First-principles data

crystal; symmetry; experiment; theory; result
orthorhombic BiBr3 (bismuth bromide); Imma, orthorhombic; BiBr3 (C2/m): volume = 36.37 Å³/atom (diffraction); PBE; volume per atom 53.1 Å3/atom
triclinic MoCuF6; P-1, triclinic; -; r2SCAN+U; "largest atomic magnetic moment 1.05 μB; Js 0.11 T"